First-principles data

nickelous bromide (NiBr2) (space group No. 164) by PBE → largest local spin magnetic moment μ_spin 1.402 Bohr magnetons; vs expt.: NiBr2 (CdCl2 type, R-3m): ordered moment 2 μB (for Ni)
zinc-blende SnGe by LDA → volume 27.6 A^3/atom
BaMg2Bi2 (space group P-3m1), +1.2% uniaxial strain along [0001] by HSE06@PBE → calculated band gap 1.23 eV
Zn2HfGeO6 (space group No. 146) by SevenNet-l3i5+D3(BJ) (machine-learned potential) (remark: without LO-TO splitting) → highest Γ-point phonon frequency 725 cm-1
Sn2SSe3 (space group P3m1) by rev-vdW-DF2 → volume 26.0 A^3/atom
Si3P4 (space group P63/m) by PBE → volume 21.9 A^3/atom
Mg2CoZnO4 (space group No. 99) by PBEsol (remark: not the ground state) → ΔEf -1.89 eV/atom
Zn2STe (space group No. 160), (0001) biaxial strain, ε∥ = +1.6%, ε⊥ = 0 by PET-OMAD-S (machine-learned potential) → E_strain 4.883 meV atom⁻¹, mean biaxial stress (tension positive) 2.062 GPa
Cd4SSeTe2 (space group No. 6) by rev-vdW-DF2 → density of electronic states g(E) within roughly 0.2 eV on either side of the Fermi level 0.253 states/eV per atom
bismuth vanadium tetraoxide (BiVO4) (space group No. 65) by LDA (remark: doubtful: the gap is so narrow that the bands may be crossed or inverted) → calculated smallest direct gap 0.086 eV
Ca2ZrPbO6 (space group No. 123) by rSCAN (remark: doubtful) → reciprocal of the direction-averaged inverse hole effective mass 1.293 m₀
Ge3Si7 (space group No. 160), +3% (0001) biaxial strain by PBE → E_strain 21.64 meV atom⁻¹, mean biaxial stress (tension positive) 5.200 GPa
K2WCl6 (space group Fm-3m), -1% biaxial strain in the (001) plane by rev-vdW-DF2 → density of electronic states g(E) within roughly 0.2 eV on either side of the Fermi level 1.106 states/eV per atom
Zn2SSe (space group P3m1) by PBE → calculated band gap 1.72 eV
gallium monotelluride (GaTe), sheet by PBE → electron affinity χ 3.88 eV
In2Ga3AlP6 (space group Cm) by PBEsol → shortest center-to-vertex distance in the P coordination polyhedron 2.321 angstrom, longest P bond length in the first coordination shell 2.532 angstrom
SnWO5 (space group No. 51), -2.4% (001) biaxial strain by rev-vdW-DF2 (remark: doubtful) → E_strain 10.91 meV atom⁻¹
CaZnNI (space group No. 160) by PET-MAD-S 1.6+D3(BJ) (machine-learned potential) (remark: doubtful: the cell is unstable against strain in DFT) → elastic constant C11 138.1 GPa, elastic constant C12 58.23 GPa, elastic constant C13 23.08 GPa, elastic constant C33 102.9 GPa, elastic constant C44 -22.64 GPa
AlB5N6 (space group No. 189) by r2SCAN+D3(BJ) → unit-cell edge length a 4.513 angstrom, c-axis length 6.441 angstrom, density ρ 2.412 g cm⁻³, mean distance to the closest neighbouring atom 1.483 angstrom, shortest center-to-vertex distance in the B coordination polyhedron 1.409 angstrom, longest B bond length in the first coordination shell 1.505 angstrom
WMoS4 (space group No. 164), -1% (0001) biaxial strain by CHGNet 0.3.0+D3(BJ) (machine-learned potential) → E_strain 2.898 meV atom⁻¹, mean biaxial stress (tension positive) -2.432 GPa
Ni3Co3Sn2 (space group No. 25) by PBE → calculated band gap 0.00 eV
Ba3CaCl8 (space group No. 221) by HSE06@PBE → calculated smallest direct gap 5.967 eV
CoPdNi2 (space group No. 25) by EAM (force field) (remark: without LO-TO splitting) → highest Γ-point phonon frequency 278 cm-1
GeBi2Te4 (space group No. 166) by optB88-vdW → reciprocal of the direction-averaged inverse hole effective mass 0.124 m₀
magnesium diiodide (MgI2), sheet by r2SCAN → mean 2D Young's modulus 30.38 N/m
titanium(IV) oxide (TiO2) (space group No. 225), in the unit cell of ZrO2 by LDA → calculated band gap 0.92 eV; vs expt.: unstrained TiO2 (anatase, I41/amd): band gap 3.2 eV (bulk value)
La2YAl3O9 (space group No. 123) by r2SCAN → electron effective mass m* 0.54 m₀
InGaSeTe (space group No. 156), under +1.8% shear between [11-20] and [1-100] by PBE+D3(BJ) → reciprocal of the direction-averaged inverse hole effective mass 0.120 m₀, E_strain 0.721 meV atom⁻¹, σ_shear 0.434 GPa
WBiBr (space group No. 187) by SevenNet-0 (machine-learned potential) (remark: doubtful: it includes the strain energy of another functional's geometry) → ΔEf 0.36 eV/atom
cubic perovskite CsHgF3 by r2SCAN → volume 19.5 A^3/atom; vs expt.: volume 19.09 Å³/atom (diffraction)
Sn2GeSi5 (space group No. 8) by LDA → volume 22.8 A^3/atom
lanthanum orthotantalate (LaTaO4) (space group No. 14) by r2SCAN → reciprocal of the direction-averaged inverse hole effective mass 2.100 m₀